First-principles data

Formula	Symmetry	lab value	Method	Result
Ta2NbIr3	Imma, orthorhombic	-	r2SCAN meta-GGA	interband imaginary permittivity ε″ at 3 eV 26; interband imaginary permittivity ε″ at 5 eV 16
Hf2PdAl8	P4/mmm, tetragonal	-	r2SCAN meta-GGA	ΔHf -0.46 eV per atom
Cs3Rb3AlF8	R-3m, rhombohedral	-	r2SCAN meta-GGA	total magnetic moment per atom 0.06 μ_B/atom
Cu3AuSn	P213, cubic	-	r2SCAN meta-GGA	interband imaginary permittivity ε″ at 0.5 eV 180; interband imaginary permittivity ε″ at 0.75 eV 103; interband imaginary permittivity ε″ at 1 eV 59; interband imaginary permittivity ε″ at 1.25 eV 34; interband imaginary permittivity ε″ at 1.5 eV 18; interband imaginary permittivity ε″ at 2 eV 11
Cs3Sc2As3	P21/m, monoclinic	-	r2SCAN+SOC	spin-splitting energy ΔE (VB) 0.00 meV; linear-in-k valence-band spin-splitting parameter 0.00 eV Å; spin splitting of the conduction band 0.00 meV; conduction-band spin-splitting coefficient α 0.00 eV Å
RuP3O9	P-1, triclinic	-	r2SCAN meta-GGA	avg. Bader vol. (Ru) 12.0 Å^3; avg. Bader vol. (P) 2.9 Å^3; avg. Bader vol. (O) 15.8 Å^3
Ba2Pb(AsO4)2	R-3m, rhombohedral	-	r2SCAN shifted to the HSE06 gap	direct optical absorption onset E_onset at 1 μm⁻¹ 5.56 eV; computed onset–gap separation (E_onset − E_gap) 0.22 eV; direct optical absorption onset E_onset at 10 μm⁻¹ 5.73 eV; direct contribution to the absorption coefficient at 589 nm 0.00 per μm; ideal solar cell efficiency for a 0.5 μm thick absorber with direct absorption only 0.0 %
SrVSbO6	P-31c	-	r2SCAN meta-GGA	main component Vzz of the EFG tensor at Sr -2.71 ×10²¹ V/m²; asymmetry parameter of the electric field gradient at Sr 0.00; Sr quadrupolar coupling constant CQ (absolute value) 20.0 MHz; highest nuclear quadrupole resonance frequency of strontium 3.33 MHz; main component Vzz of the EFG tensor at V 0.102 ×10²¹ V/m²; asymmetry parameter of the electric field gradient at V 0.00
IrAl3	Cmcm, orthorhombic	-	r2SCAN meta-GGA	CIE 1976 lightness 77; color coordinate a* 1; CIE b* 3; C* value in CIELAB color space 3
BaBiAlS4	P21/m, monoclinic	-	r2SCAN+SOC	spin-splitting energy ΔE (VB) 0.00 meV; linear-in-k valence-band spin-splitting parameter 0.00 eV Å; spin splitting of the conduction band 0.00 meV; conduction-band spin-splitting coefficient α 0.00 eV Å
BaGaSbO5	C2/c, monoclinic	-	r2SCAN meta-GGA	ΔHf -2.20 eV per atom
TiVRuSn	F-43m, cubic	-	r2SCAN meta-GGA	average net Bader charge per Ti atom 1.24 e; average net Bader charge per V atom 0.58 e; average net Bader charge per Ru atom -1.52 e; average net Bader charge per Sn atom -0.29 e
Ni5Pt2	C2/c, monoclinic	-	r2SCAN meta-GGA	avg. Bader vol. (Ni) 10.4 Å^3; avg. Bader vol. (Pt) 16.5 Å^3
CaPd4	I4/m, tetragonal	-	r2SCAN meta-GGA	interband imaginary permittivity ε″ at 0.5 eV 52; interband imaginary permittivity ε″ at 0.75 eV 44; interband imaginary permittivity ε″ at 1 eV 40; interband imaginary permittivity ε″ at 1.25 eV 34; interband imaginary permittivity ε″ at 1.5 eV 27; interband imaginary permittivity ε″ at 2 eV 18
C10H4Fe2O7S	P-1, triclinic	-	HSE06 hybrid DFT	computed minimum vertical gap between the valence and conduction bands 3.67 eV; computed energy gap including spin-orbit interaction 3.67 eV
CuVP2S6	P1, triclinic	-	r2SCAN+rVV10	elastic stiffness C44 9.9 GPa; elastic stiffness C55 9.4 GPa; elastic stiffness C66 40.2 GPa; elastic stiffness C14 0.3 GPa; elastic stiffness C15 -0.9 GPa; elastic stiffness C16 3.2 GPa
Ni9Sb2As	P4/mmm	-	r2SCAN meta-GGA	atomic volume 12.1 A^3/atom
K2U2TiS6	C2/m, monoclinic	-	r2SCAN+rVV10	total magnetic moment per atom 0.55 μ_B/atom
FePd6Cu2	C2/m, monoclinic	-	r2SCAN meta-GGA	resistivity–mean free path product along the worst axis 17.8 ×10⁻¹⁶ Ω m²; degree of transport spin polarisation 55 %
HfMnB4	Cmmm, orthorhombic	-	r2SCAN+SOC	MAE density 0.11 MJ/m³; magnetic anisotropy ΔE 0.035 meV per magnetic atom
PuI3	R-3, rhombohedral	-	r2SCAN+rVV10	magnitude of the spin contribution to the plutonium magnetic moment in the presence of SOC 4.75 μB
CsCl-type NdHg	-	volume 26.98 Å³/atom (diffraction)	r2SCAN meta-GGA	atomic volume 27.7 A^3/atom
Zr2ZnSi	Amm2	-	r2SCAN meta-GGA	elastic stiffness C11 233 GPa; elastic stiffness C12 108 GPa; elastic stiffness C13 56.9 GPa; elastic stiffness C22 181 GPa; elastic stiffness C23 84.6 GPa; elastic stiffness C33 278 GPa
Sr3Sn2VO9	C2/m, monoclinic	-	r2SCAN+U shifted to the HSE06 gap	direct optical absorption onset E_onset at 1 μm⁻¹ 4.40 eV; computed onset–gap separation (E_onset − E_gap) 1.39 eV; direct optical absorption onset E_onset at 10 μm⁻¹ 4.73 eV; direct contribution to the absorption coefficient at 589 nm 0.00 per μm; ideal solar cell efficiency for a 0.5 μm thick absorber with direct absorption only 0.4 %